Calculated properties

1. Al2GeSiO7 (Cm), -1.5% biaxial strain in the (001) plane: GGA-PBEsol calculated bandgap energy 3.68 eV
2. InGaAs2 (P3m1), cell parameters taken from InGaSb2: GGA-PBEsol arithmetic mean of the Voigt and Reuss shear moduli 23.21 GPa, VRH Young's modulus 48.16 GPa, elastic stiffness coefficient c11 49.68 GPa, elastic stiffness coefficient c12 3.94 GPa, elastic stiffness coefficient c13 -1.67 GPa, elastic stiffness coefficient c33 55.65 GPa
3. HfWO5 (Pmn21), +1% (100) biaxial strain: MACE-MPA-0 (machine-learned potential) elastic strain energy 3.043 meV/atom, direction-averaged in-plane stress σip (positive for tension) 3.230 GPa
4. Hf3Zr4Ge (Pmm2): r2SCAN+rVV10 (remark: doubtful: it includes the strain energy of another functional's geometry) formation energy from the elements -0.10 eV/atom
5. Nb4W2C3 (C2/m): GGA-PBEsol DOS near EF (about ±0.2 eV) 0.418 states/eV per atom
6. zincblende GaN (F-43m), +2.4% (001) biaxial strain: GGA-PBEsol ρ_calc 5.996 g/cm³, avg. NN distance rNN 1.961 Å, shortest Ga–X distance (X in the first shell) 1.961 Å, distance from Ga to its farthest first-shell neighbor 1.961 Å, relative change in the (001) interplanar spacing -2.695 % [experiment: unstrained GaN (zincblende, F-43m): density 6.095 g/cm³]
7. PtCo3V2Si2 (Pm): PET-OMat-S (machine-learned potential) B0 170 GPa
8. Hf2MoTiO8 (P-42m): r²SCAN magnetic moment 0.17 Bohr magnetons per atom
9. YScGa2N4 (Cm): HSEsol calculated lowest direct bandgap 2.343 eV
10. PbSiC2 (P3m1): GLLB-SC calculated bandgap energy 0.62 eV
11. Ge2BiSb3Te8 (Pm): revTPSS (remark: doubtful: it includes the strain energy of another functional's geometry) formation energy from the elements -0.01 eV/atom
12. MgZnTe2 (P-4m2): GW (G₀W₀@PBE) calculated lowest direct bandgap 2.618 eV
13. 2H-LiNbS2 (P63/mmc): GGA-PBE low-frequency dielectric constant 15.4
14. ScH2 (Fm-3m), cell parameters taken from LuH2: GGA-PBE DOS near EF (about ±0.2 eV) 0.271 states/eV per atom, mean Fermi velocity ⟨vF⟩ 5.100 10⁵ m/s
15. Lu3Fe4Sn4 (Immm): GGA-PBE largest atomic spin magnetic moment 2.290 μB
16. PbSn3O4H6 (Fm-3m), pressurized to 12 GPa: GGA-PBEsol a-axis lattice constant 10.34 Å, ρ_calc 7.623 g/cm³, avg. NN distance rNN 2.027 Å, mean Sn-site bond distance (CN = 8) 2.041 Å
17. Al2SeS, sheet, biaxial in-plane strain ε = +3%: LDA wavenumber of the lowest-lying optical phonon at the Brillouin zone centre (negative if imaginary) 74.10 cm^-1
18. CuCl2 (P-3m1): LDA DOS near EF (about ±0.2 eV) 1.212 states/eV per atom, mean Fermi velocity ⟨vF⟩ 1.382 10⁵ m/s, spin polarization around the Fermi energy -85.63 %, largest atomic spin magnetic moment 0.485 μB [experiment: CuCl2 (monoclinic layered, C2/m): ordered moment 0.5 μB (for Cu, 2 K, neutron powder diffraction)]
19. Ge4Si3 (R3m), -3.6% (0001) biaxial strain: GGA-PBE volume per atom 21.1 Å^3/atom
20. BaYCr2O6 (P-1): PBE+U a-axis lattice constant 5.544 Å, b-axis length 5.570 Å, c lattice constant 7.796 Å
21. CaF2-type CoSi2, +0.8% (110) biaxial strain: LDA DOS near EF (about ±0.2 eV) 0.337 states/eV per atom, mean Fermi velocity ⟨vF⟩ 7.554 10⁵ m/s, elastic strain energy 1.607 meV/atom, direction-averaged in-plane stress σip (positive for tension) 2.566 GPa
22. Ga2AlPAs2 (I-4m2): GGA-PBEsol a-axis lattice constant 3.957 Å, c lattice constant 16.77 Å, ρ_calc 4.391 g/cm³, avg. NN distance rNN 2.412 Å
23. Ag2HOI (Pnma): GGA-PBEsol hole effective mass mh* harmonically averaged over directions 1.452 m0
24. CuAu-I GaAlAs2: GGA-PBE isotropic aggregate VS 3.049 km s⁻¹, Debye temperature (elastic) 350.7 K